First-principles data

In experiments on unstrained Ge2LaMn2 (I4/mmm), the saturation moment per atom is 0.62 μB (single crystal, 0 K, magnetization). Calculations on Ge2LaMn2 (I4/mmm) ((001)-plane biaxial strain: -3%) with DFT-LDA yield a net magnetization of 0.66 μ_B/atom.
With GGA-PBEsol, we obtain for Zn6SeS2Te3 (P31m) (+1.6% biaxial strain in the (0001) plane) a calculated band gap of 0.34 eV.
Calculations on half-Heusler PtSnTi ((001)-plane biaxial strain: -3%) with GGA-PBEsol yield an energy difference ΔE with respect to the unstrained lattice of 23.40 meV/atom and an average in-plane normal stress (+ tensile, − compressive) of -6.400 GPa.
As measured, unstrained CSi (15R, R3m) has an electron mass of 1 m_e. With GFN1-xTB (tight binding), we obtain for 15R-CSi ((0001)-plane biaxial strain: -0.75%) an effective mass of electrons of 0.55 mₑ.
With optB88-vdW, we obtain for Cu2HfSi4Y (P4mm) a N(E) within ~0.2 eV of EF of 0.443 states/eV per atom.
Calculations on CdZn4S5 (R3m) (+2% uniaxial strain along [0001]) with GGA-PBEsol yield a volume per atom of 20.5 Å³/atom.
With MACE-MPA-0 (machine-learned potential), we obtain for Ba2NbO6Ti (Fm-3m) a ΔHf of -3.09 eV per atom.
With PET-OMat-S (machine-learned potential), we obtain for CuI6K2Y (Fm-3m) a volume per atom of 41.0 Å³/atom.
With GGA-PBEsol, we obtain for InGa2N2As (P3m1) a volume per atom of 16.2 Å³/atom.
Calculations on AlC2Ta3 (P6_3/mmc) ((10-10)-plane biaxial strain: +1.5%) with SevenNet-0 (machine-learned potential) yield an energy difference ΔE with respect to the unstrained lattice of 5.392 meV/atom and an average in-plane normal stress (+ tensile, − compressive) of 4.279 GPa.
When unstrained GaSb (F-43m) is measured, the Poisson's ratio is 0.248 (isotropic average of measured elastic constants), the longitudinal speed of sound is 4.3 km/s, the transverse speed of sound is 2.52 km/s and the Debye temperature is 266 K (referred to 0 K). With GGA-PBE, we obtain for wurtzite GaSb (P6_3mc) (fixed AlSb cell) an elastic stiffness constant C44 of 23.29 GPa, a Hill-averaged Poisson ratio of 0.230, a longitudinal sound velocity vl (polycrystalline) of 3.907 km/s, a polycrystalline transverse sound velocity of 2.312 km/s and a Debye temperature ΘD from the average sound velocity of 244.8 K.
With mBJ, we obtain for B2MnO6Zr (R-3) a net magnetization of 0.50 μ_B/atom.
With r2SCAN meta-GGA, we obtain for CoF12K4Ni3 (Im-3m) a net magnetization of 0.05 μ_B/atom.
Calculations on HfO8Sn3 (P-4m2) with GGA-PBE yield a ΔHf of -1.86 eV per atom.
With GFN1-xTB (tight binding), we obtain for AlGa2P3 (I-4m2) ((001)-plane biaxial strain: +0.75%) a volume per atom of 22.3 Å³/atom.
Calculations on NbW3S8 (Pmm2) (+2.4% uniaxial strain along [001]) with GGA-PBE yield a N(E) within ~0.4 eV of EF of 0.223 states/eV per atom.